- Be2Zn2Se3S [#8]: r²SCAN+D3(BJ) average volume per atom 18.7 Å3/atom
- Zr4RuCu [#65], +1% biaxial strain in the (100) plane: HSE06 average volume per atom 19.3 Å3/atom
- Rb4SSe [P4/mmm]: WC average volume per atom 39.9 Å3/atom
- MgCdVO4 [Cm]: revPBE0 average volume per atom 12.4 Å3/atom
- NaYOsH6 [F-43m]: r²SCAN average volume per atom 9.6 Å3/atom
- PdAuCuIn [#47]: TPSS average volume per atom 16.0 Å3/atom
- Ni2Ge [#194], -0.5% biaxial strain in the (11-20) plane: r²SCAN average volume per atom 11.4 Å3/atom
- BeZn3Te3S [#8]: PET-OMat-S (machine-learned potential) average volume per atom 25.2 Å3/atom
- Pt4GeSi [P4/mmm]: r²SCAN average volume per atom 16.1 Å3/atom
- MgSnCu3Ag [R3m]: r²SCAN average volume per atom 15.5 Å3/atom
- LiHg2BSe4 [#82], -1.5% biaxial strain in the (001) plane: r²SCAN average volume per atom 22.8 Å3/atom
- SiO2 [#72], -3.6% uniaxial strain along [100]: r²SCAN average volume per atom 12.5 Å3/atom; vs experiment: unstrained SiO2 (P3121): volume = 12.58 Å³/atom (diffraction)
- Rb6OTe2 [#164]: r²SCAN average volume per atom 37.4 Å3/atom
- Sc2AgGa [#225]: rMS-RPBEl average volume per atom 19.8 Å3/atom
- Sc2Rh3In2 [#166]: MACE-MPA-0 (machine-learned potential) average volume per atom 18.6 Å3/atom
- ZrTe2 [R-3m], +1.2% uniaxial strain along [11-20]: r²SCAN+D3(BJ) average volume per atom 32.2 Å3/atom
- Sc2S2Te [#71], +4.5% biaxial strain in the (100) plane: PBEsol average volume per atom 25.7 Å3/atom
- Cd3SnSe4 [#121]: mBEEF average volume per atom 31.5 Å3/atom
- In2GaN3 [#164], +1.5% uniaxial strain along [0001]: r²SCAN average volume per atom 11.7 Å3/atom
- AlBNP [#25], -1% biaxial strain in the (010) plane: r²SCAN-L average volume per atom 11.0 Å3/atom
- MoIr5 [#65], at 8 GPa: GAM average volume per atom 14.1 Å3/atom
- LuAu2In2 [#139]: PBEsol average volume per atom 21.8 Å3/atom
- YInS2 [#166]: optB88-vdW average volume per atom 25.7 Å3/atom
- RuCuP [#216]: r²SCAN average volume per atom 13.4 Å3/atom